compound	space group	case	measured	theory	theoretical energy gap [eV]
1T-NbSe2	P-3m1	uniaxial strain ε = +2.4% along [1-100]	unstrained NbSe2 (P63/mmc): band gap = 0 eV (a metal, no gap)	PBEsol+DMFT	0.00
C26H10F2N4S2	P-1	at 1 GPa	-	rVV10	0.37
Zr3PbC	Cmcm	-	-	DFT-HSE06	0.00
pyrochlore Y2Ru2O7	-	biaxially strained by -1% in the (001) plane	-	DFT-r2SCAN	0.00